Simulation summary

Compound  Space group  Case  Method  Remark  Result  expt.
gamma-Cu$_{3}$Sn  -  -  GGA-PBEsol  -  density ρ 9.261 g/cm^3; average nearest-neighbor distance ⟨d$_{NN}$⟩ 2.621 Å; unit-cell parameter a 6.054 Å; shortest Sn–X distance (X any atom) 2.621 Å  a = 6.117 Å (D0_3); Cu3Sn (phase not stated): density 8.9 g/cm³ (298 K)
tetragonal Ge$_{2}$ZrTiO$_{6}$  No. 99  -  MACE-MPA-0 (machine-learned potential)  -  V/N 13.6 Å3/atom  -
tetragonal Cr$_{2}$As  No. 129  ε$_{biax}$ = +2% in the (001) plane  GGA-PBE  doubtful  computed bandgap energy 0.00 eV  -
tetragonal LaMnAsBi  No. 139  -  vdW-DF-C09  doubtful: it includes the strain energy of another functional's geometry  heat of formation -0.59 eV/atom  -
fluorite CdF$_{2}$  -  -  GW (G0W0@PBE)  -  computed lowest direct bandgap 6.118 eV  smallest direct gap 8.4 eV
GeBiSbTe4  P2  +2.4% biaxial strain in the (001) plane  HSE  -  computed lowest direct bandgap 0.395 eV  unstrained GeBiSbTe4 (trigonal, R-3m): band gap 0.2 eV
cubic SrBaDySbO$_{6}$  No. 216  -  GGA-PBE  -  density ρ 6.628 g/cm^3; average nearest-neighbor distance ⟨d$_{NN}$⟩ 2.227 Å; unit-cell parameter a 8.465 Å; average of the 12 shortest interatomic distances from the Ba site 2.995 Å  -
tetragonal Mn$_{2}$OSe  No. 115  ε$_{biax}$ = -1% in the (001) plane  GGA-PBEsol  -  V/N 15.6 Å3/atom  -
monoclinic ZrTiH$_{2}$  No. 6  ε$_{biax}$ = +0.75% in the (001) plane  GGA-PBE  -  V/N 11.7 Å3/atom  -
orthorhombic CsBaBr$_{3}$  No. 62  -  GGA-PBEsol  -  V/N 39.9 Å3/atom  -
monoclinic In$_{4}$BP$_{3}$Sb$_{2}$  No. 8  -  PET-OMat-S+D3(BJ) (machine-learned potential)  -  lowest optical phonon frequency at Γ (imaginary shown as negative) -96.86 cm-1  -
tetragonal K$_{2}$NaNi$_{2}$F$_{7}$  No. 139  -  PBE+U  -  heat of formation -2.69 eV/atom  -
FeSb  P63/mmc  -  MACE-MPA-0 (machine-learned potential)  without LO-TO splitting  ω$_{max}$(Γ) 203 cm-1  -
orthorhombic CsBaI$_{3}$  No. 62  -2.25% [001] uniaxial strain, lateral dimensions fixed  r²SCAN  -  average nearest-neighbor distance ⟨d$_{NN}$⟩ 3.522 Å; min. Ba–1NN distance 3.403 Å; distance from barium to the furthest atom in its first coordination sphere 3.707 Å  -
rhombohedral CuInTe$_{2}$  No. 160  ε$_{biax}$ = +0.8% in the (0001) plane  GGA-PBEsol  -  ε$_{zz}$ (z normal to the (0001) plane) -0.514 %  -
rhombohedral MgGeO$_{3}$  No. 160  -  rev-vdW-DF2  -  computed bandgap energy 0.00 eV  MgGeO3 (Pbca): optical gap 5.68 eV (polycrystal, 295 K, diffuse reflectance)
rhombohedral GeTe  -  -2.4% biaxial (10$\bar{1}$0) strain at constant perpendicular cell length  HSE  doubtful: the step to a band edge, which was taken from another method's bands, may not hold here  computed bandgap energy 0.21 eV  unstrained GeTe (R3m): optical gap 0.8 eV (crystalline, approximate absorption edge, probably Burstein-shifted above the true gap)
orthorhombic HfWSiPd  No. 47  -  GGA-PBE  -  unit-cell parameter a 3.488 Å; length of lattice vector b 4.226 Å; c-axis lattice parameter 4.381 Å; density ρ 12.78 g/cm^3; average nearest-neighbor distance ⟨d$_{NN}$⟩ 2.740 Å; min. W–1NN distance 2.740 Å  -
orthorhombic FeCoAs$_{2}$  No. 31  ε$_{biax}$ = -2.4% in the (001) plane  GGA-PBEsol  -  unit-cell parameter a 3.317 Å; length of lattice vector b 5.072 Å; c-axis lattice parameter 5.938 Å; density ρ 8.796 g/cm^3; average nearest-neighbor distance ⟨d$_{NN}$⟩ 2.273 Å; min. Fe–1NN distance 2.278 Å  -
rhombohedral Zn$_{2}$SnSiO$_{6}$  No. 146  +2.4% biaxial (0001) strain at constant perpendicular cell length  GGA-PBEsol  -  harmonic average of the effective mass of holes over crystal directions 2.961 m₀; strain-induced change in total energy 15.90 meV per atom; average in-plane stress (σ$_{xx}$ + σ$_{yy}$)/2 (tensile > 0) 10.22 GPa  -
hexagonal WN  No. 186  -  GGA-PBE  -  V/N 10.3 Å3/atom  WN (P-6m2): volume 10.23 Å³/atom (diffraction)
BiSbTe$_{3}$  -  nanosheet, -0.75% in-plane uniaxial strain perpendicular to the shortest lattice vector  GGA-PBEsol  -  strain-induced change in total energy 0.360 meV per atom; uniaxial stress (tension positive) -0.413 N/m  -
cubic SnGe$_{5}$N$_{8}$  No. 216  ε_[001] = +0.8%, uniaxial  PET-MAD-S 1.6 (machine-learned potential)  -  strain-induced change in total energy 0.448 meV per atom; axial stress under uniaxial loading (tensile positive) 1.738 GPa  -
monoclinic Pt$_{3}$Cd$_{4}$  No. 12  -  PET-OMat-S (machine-learned potential)  -  heat of formation -0.21 eV/atom  -